First-principles data

Experiment gives VSrO2H (P4/mmm) an ordered moment of 1.56 μB (for V). DFT (PBEsol) gives VSrO₂H in P4/mmm, no. 123 a density of electronic states g(E) within roughly 0.4 eV on either side of the Fermi level of 0.435 states/eV per atom and a maximum local spin moment of 0.855 μB.

r2SCAN meta-GGA gives Ti2TaNbNi2Ge10 in I4/mmm a density of electronic states g(E) within roughly 0.4 eV on either side of the Fermi level of 0.446 states/eV per atom.

r2SCAN meta-GGA gives Ti8AgAuIn6 in I4/mmm a density of electronic states g(E) within roughly 0.4 eV on either side of the Fermi level of 0.886 states/eV per atom.

r2SCAN meta-GGA predicts that Pd₂PtFe in P3m1, no. 156 (parallel spins) has a density of electronic states g(E) within roughly 0.4 eV on either side of the Fermi level of 0.811 states/eV per atom, a spin polarization P close to the Fermi level of -21.66 % and a maximum local spin moment of 3.160 μB.